First-principles data

GW (G0W0@PBE) predicts that Ge3Si5 in P3m1 (-1.5% biaxial strain in the (0001) plane, other dimensions held) has a calculated band-gap energy of 0.78 eV.

TASK predicts that KInS2 in R-3m (-0.75% isotropic strain within the (0001) plane) has a calculated band-gap energy of 3.32 eV.

r²SCAN gives delta-AuSn in P63/mmc (+3% shear strain between [0001] and [11-20]) a calculated band-gap energy of 0.00 eV. In experiments on unstrained AuSn (B8_1, P63/mmc), the band gap is 0 eV (a metal, no gap).

HSE06@PBE gives K6TaNbO16 in C2 a calculated band-gap energy of 5.21 eV.

PBE0@PBE predicts that SnGe2O6 in C2 (+1% isotropic strain within the (010) plane) has a calculated band-gap energy of 5.08 eV.

rev-vdW-DF2 gives MoW2 in P-3m1 a calculated band-gap energy of 0.00 eV.

HSEsol+SOC predicts that ScInN2 in R-3m (+3% strain along the [0001] axis, no transverse cell relaxation) has a calculated band-gap energy of 2.61 eV.

HSE06@PBE gives GaPO4 in C2221 a calculated band-gap energy of 6.30 eV. As measured, GaPO4 (P3121) has a band gap of 7.1 eV.

vdW-DF-cx predicts that orthorhombic ZnSnN2 in Pna21 has a calculated band-gap energy of 0.19 eV.

HSE03 predicts that a sheet of CoCl2 (-1.5% uniaxial strain along a shortest lattice vector) has a calculated band-gap energy of 3.56 eV.

PW91 gives a sheet of ReSeTe a calculated band-gap energy of 0.00 eV.

GW (G0W0@LDA) predicts that LiCuCl2 in P3m1 has a calculated band-gap energy of 3.10 eV.

GW (G0W0@PBE) predicts that LiPb2ReO6 in Fm-3m has a calculated band-gap energy of 1.96 eV.

r²SCAN gives CdGeNBi in P3m1 (P = 2 GPa) a calculated band-gap energy of 0.00 eV.

r2SCAN+D3(BJ) gives Bi2As4SeTe8 in Cm a calculated band-gap energy of 0.50 eV.

HSE06@PBE gives Tl3AsSe3 in R3m (-2% isotropic strain within the (10-10) plane) a calculated band-gap energy of 1.30 eV. Experimentally, unstrained Tl3AsSe3 (R3m) has a band gap of 1.3 eV.

HSE06@PBE predicts that GeSiO4 in P21/c (-1% [100] uniaxial strain) has a calculated band-gap energy of 4.78 eV.

LDA+SOC gives Mg3STe2 in P3m1 a calculated band-gap energy of 1.18 eV.

PW91 predicts that WSSe in P-6m2 has a calculated band-gap energy of 0.83 eV. Measurements on WSSe (P3m1) find an optical gap of 1.9 eV (film, 1 layer, 0 K, photoluminescence).

HSE06@PBE predicts that a sheet of SnS (biaxially strained in plane by -1.5%) has a calculated band-gap energy of 1.82 eV.

PBE predicts that Sr2TiMnO6 in Fm-3m has a calculated band-gap energy of 0.87 eV.

PBE predicts that rutile GeO2 has a calculated band-gap energy of 1.62 eV. As measured, GeO2 (P42/mnm) has an optical gap of 5.35 eV (rutile, direct-allowed transition).

r2SCAN+D3(BJ) predicts that AlBNP in R3m has a calculated band-gap energy of 1.06 eV.

LDA gives Ca2HgSb in Fm-3m (+2% isotropic strain within the (111) plane) a calculated band-gap energy of 0.00 eV.

LDA gives Ge2SbAuTe5 in P3m1 a calculated band-gap energy of 0.00 eV.

LDA gives In2Al3NP4 in R3m (P = 4 GPa) a calculated band-gap energy of 0.00 eV.

PBEsol predicts that YGa3 in P63/mmc has a calculated band-gap energy of 0.00 eV.

HSE06@PBE predicts that TaNbO5 in P2/m has a calculated band-gap energy of 3.77 eV.

AM05 gives Ba2ZrTiO6 in P4/mmm a calculated band-gap energy of 1.79 eV. When Ba2ZrTiO6 (alloy, Pm-3m) is measured, the band gap is 3.3 eV (diffuse reflectance).

PBE0@PBE predicts that HfZrO4 in P-4m2 has a calculated band-gap energy of 6.98 eV.

HSE06 gives TiSnWSe6 in Cm a calculated band-gap energy of 0.00 eV.

WC gives Cu3TeS3Cl in R3m (strained +3% in shear between [1-100] and [11-20]) a calculated band-gap energy of 0.56 eV.